Simulation summary

Task: estimate the NEVPT2 result for cubic magnesium zinc oxide MgZn<sub>3</sub>O<sub>4</sub> [Pm-3m].
Answer: energy of Ni²⁺'s ³T2 band 1.105 eV, energy of Ni²⁺'s ³T1(F) band 1.88 eV and energy of Ni²⁺'s ³T1(P) band 3.44 eV

Task: estimate the r²SCAN result for zircon-type ErAsO<sub>4</sub> (100) (remark: 4f levels left out).
Answer: ionization energy 7.83 eV

Task: estimate the r²SCAN result for orthorhombic strontium gold tin sulfide SrAu<sub>2</sub>SnS<sub>4</sub> [C222<sub>1</sub>].
Answer: volume 24.7 Å³/atom

Task: estimate the the study of adsorption in HSE06 (starting from r2SCAN's structures) result for cubic tantalum tin antimonide Ta<sub>6</sub>SnSb (211) [Pm-3].
Answer: adsorption energy of H by HSE06 -1.00 eV, adsorption energy of OH by HSE06 -1.659 eV and adsorption energy of H less that of OH by HSE06 0.66 eV

Task: estimate the r²SCAN result for tetragonal IrGa<sub>3</sub>Hg<sub>8</sub>Cu<sub>4</sub>S<sub>16</sub> [I-4].
Answer: shear modulus 18 GPa and Young's modulus 51 GPa

Q: What does HSE06 give for cubic magnesium zinc telluride Mg<sub>3</sub>ZnTe<sub>4</sub> [P-43m]?
A: The theoretical band gap is 2.82 eV.

Task: estimate the r²SCAN result for trigonal magnesium zinc oxide MgZnO<sub>2</sub> [P3m1].
Answer: depth of the self-trapped hole's level 0.68 eV and hole self-trapping energy 0.19 eV

Task: estimate the HSE06 result for orthorhombic lanthanum zinc oxide La<sub>2</sub>ZnO<sub>4</sub> [Pnma].
Answer: net magnetic moment 0.00 μB/atom

Task: estimate the r²SCAN result for trigonal AlGeTe<sub>3</sub> [P-31m].
Answer: bulk modulus 21 GPa

Task: estimate the r²SCAN result for monoclinic copper nickel oxide Cu<sub>2</sub>NiO<sub>4</sub> [C2/c].
Answer: shear modulus 63 GPa and Young's modulus 168 GPa

Q: What does r²SCAN give for monoclinic titanium nitride Ti<sub>3</sub>N<sub>2</sub> [C2/m]?
A: The shear modulus is 106 GPa and the Young's modulus is 273 GPa.

Task: estimate the r2SCAN+rVV10 result for the (100) surface plane of orthorhombic Ca<sub>2</sub>MnO<sub>4</sub> (dicalcium manganate) [Cmce].
Answer: semilocal electron affinity 2.80 eV and semilocal ionisation energy 4.30 eV

Q: What does r2SCANh give for cubic Mg<sub>16</sub>SiC<sub>7</sub> [Fm-3m]?
A: The theoretical band gap is 0.70 eV.

Task: estimate the GGA-PBEsol result for orthorhombic intermetallic Mg<sub>3</sub>RhSn (010) [Cmcm].
Answer: surface energy 0.96 J/m2

Task: estimate the r²SCAN result for hexagonal intermetallic CaCu<sub>2</sub>In [P6<sub>3</sub>/mmc].
Answer: volume 20.8 Å³/atom

Task: estimate the r²SCAN result for monoclinic yttrium rhenium oxide Y<sub>5</sub>Re<sub>2</sub>O<sub>12</sub> [C2/m] (remark: the magnetic order is undecided).
Answer: largest atomic moment 0.23 μB, magnetisation 0.05 T and lead of parallel spins over the best other order -4 meV per magnetic atom

Task: estimate the r2SCAN0 result for triclinic Sr<sub>16</sub>Si<sub>7</sub>O<sub>32</sub>N [P1].
Answer: formation energy -3.13 eV/atom

Q: What does DD-r2SCANH with spin-orbit coupling give for orthorhombic PbGeS<sub>2</sub> [Pmc2<sub>1</sub>]?
A: The excess of the least direct gap over the band gap by DD-r2SCANH is 0.44 eV.

Q: What does GGA-PBEsol give for tetragonal Zr<sub>3</sub>GeO<sub>8</sub> [I-42m]?
A: The formation energy is -3.08 eV/atom.

Q: What does r²SCAN give for tetragonal ZnGa<sub>2</sub>Se<sub>4</sub> (zinc gallium selenide) [P-42m]?
A: The bulk modulus is 49 GPa.
Measurements on ZnGa2Se4 (defect stannite, I-42m) find a bulk modulus of 47 GPa (powder, 300 K, high-pressure X-ray diffraction).

Q: What does rev-vdW-DF2 give for orthorhombic CdSbI [Cmcm]?
A: The volume is 38.9 Å³/atom.

Task: estimate the r²SCAN result for monoclinic lithium titanium oxide LiTi<sub>2</sub>O<sub>4</sub> [C2/m].
Answer: density 3.73 g/cm³, energy above competing phases 46 meV/atom and cohesive energy 6.24 eV/atom

Q: What does HSE06 give for orthorhombic MgCu<sub>2</sub>SiS<sub>4</sub> [Pmn2<sub>1</sub>]?
A: The net magnetic moment is 0.00 μB/atom.

Q: What does r²SCAN give for a neutral vacancy on the nitrogen sublattice in tetragonal strontium indium nitride SrInN [P4/nmm] (N-rich)?
A: The formation energy is 0.44 eV.